CeTi2O6(10-11) surface in No. 162, 13.0 Å film; DFT (PBEsol); valence band maximum below the vacuum level 7.06 eV
LiCrP2O7 in P21; r2SCAN meta-GGA; a 4.791 Å; cell length b 8.004 Å; lattice parameter c 6.935 Å; vs measured: a = 4.787, b = 8.005, c = 6.909 Å (single crystal, 296 K, single-crystal X-ray diffraction, on the paper's own axes)
LaAu4 in I4/mmm; HSE06 hybrid DFT; D(E) averaged from about 0.4 eV below to about 0.4 eV above EF 0.311 states/eV per atom; Voigt–Reuss–Hill shear modulus 17.74 GPa; isotropic Young's modulus in the Voigt–Reuss–Hill (VRH) scheme 50.23 GPa; stiffness matrix element C11 137.9 GPa; stiffness matrix element C12 94.52 GPa; stiffness matrix element C13 74.03 GPa
Sc4NiCu3(110) surface in No. 123, 6.7 Å film; DFT (PBEsol); surface energy 1.47 J/m²
V4C3(10-11) surface in No. 166, 7.5 Å film; HSE06 hybrid DFT; work function 4.79 eV
calcium fluoride (CaF2) in No. 225, (311) face, 9.8 Å film; HSE06 hybrid DFT; valence band maximum below the vacuum level 8.91 eV; vs measured: CaF2 (Fm-3m): ionisation energy = 11.96 eV (printed as work function, Fermi energy plus half the gap)
LaIr3Ni2 in No. 191, neutral antisite Ir on the Ni sublattice (Ir_Ni), 36-atom cell; DFT (PBEsol); D(E) averaged from about 0.4 eV below to about 0.4 eV above EF 0.928 states/eV per atom
ZrAuInSn in No. 47, neutral vacancy on the Au sublattice (V_Au), 32-atom cell, from the pure elements; HSE06 hybrid DFT (remark: doubtful: it includes the strain energy of another functional's geometry); formation energy 1.00 eV
SrNiAl2(110) surface in No. 63, 7.7 Å film; HLE17; D(E) averaged from about 0.2 eV below to about 0.2 eV above EF 0.462 states/eV per atom
Y2FeCo3 in P63/mmc, (10-10) surface, 13.2 Å film; optPBE-vdW (remark: doubtful: it includes the strain energy of another functional's geometry); surface energy 1.43 J/m²
LiLa2FeO6 in R-3, Y substituting for La, 1 in 8; DFT (PBEsol) (remark: not the ground state); M_tot per cell 12 μ_B; highest spin magnetic moment among all atomic sites 2.226 μ_B
Ag2HgSnS4 in No. 31; HSE06 hybrid DFT; calculated bandgap energy 1.07 eV; vs measured: band gap = 1.32 eV (wurtzite-stannite)